crystal, symmetry, system, method, remark, bulk modulus [GPa], observed
LiAu2H6, P321, -, PET-OMat-S (machine-learned potential), -, 49, -
Mg3S2Se, P3m1, pressure: 3 GPa, PET-OMat-S (machine-learned potential), -, 63, -
B2 CsI, -, -, PET-MAD-S 1.6 (machine-learned potential), -, 12, "bulk modulus = 11.89 GPa (CsCl structure, ultrasonic)"
rock-salt InN, Fm-3m, -, DFT-PBE, -, 162, bulk modulus = 170 GPa
ordered Si0.5Ge0.5, Imm2, -, MACE-MPA-0 (machine-learned potential), -, 79, -
Sc2FeBiO6, R3, -, SevenNet-0 (machine-learned potential), -, 144, -
orthorhombic CsAlH4, -, -, PET-MAD-S 1.6 (machine-learned potential), -, 9, -
ordered Sn0.625Si0.375, R3m, -, PET-OMat-S (machine-learned potential), -, 46, -
WMo2VS8, Pmm2, -, GFN1-xTB (tight binding), doubtful: it relaxed to a cell whose proportions differ from the given one's by over 8%, 50, -
TlNbC2, P63mc, -, MACE-MPA-0+D3(BJ) (machine-learned potential), -, 73, -
Zn2Hg2S3Se, R3m, -, Stillinger-Weber (force field), -, 78, -
Fe2Pt3CoNi2, Pmm2, -, SevenNet-0 (machine-learned potential), -, 157, -
InGaAlP3, P3m1, -, PET-MAD-S 1.6+D3(BJ) (machine-learned potential), -, 76, -
BaSeO4, F-43m, at the lattice parameters of BaSO4, MACE-MPA-0 (machine-learned potential), -, 76, -
ordered Cd0.2Hg0.8Te, I-4m2, -, SevenNet-0+D3(BJ) (machine-learned potential), -, 40, -
HfZrCN, P4/mmm, -, PET-OMAD-S (machine-learned potential), -, 237, -
Li3Sb, Fm-3m, -, DFT-PBEsol, -, 34, -
CdHg2SeTe2, P3m1, -, DFT-PBE, -, 37, -
Sr2ZrHfO6, C2/m, -, SevenNet-0 (machine-learned potential), -, 156, -
Mg4Ga2O7, P6_3/mmc, -, SevenNet-l3i5 (machine-learned potential), -, 136, -
fcc Ag, -, -, RPBE, -, 73, "bulk modulus = 103.6 GPa (single crystal, from (C11+2C12)/3, ultrasonic)"
Fe2Pt3Ni3, C2/m, -, MACE-MPA-0 (machine-learned potential), -, 207, -
HgZn2Te3, P63mc, -, Stillinger-Weber (force field), -, 49, -
ordered AlAs0.75P0.25, P-43m, -, PET-OMAD-S (machine-learned potential), -, 71, -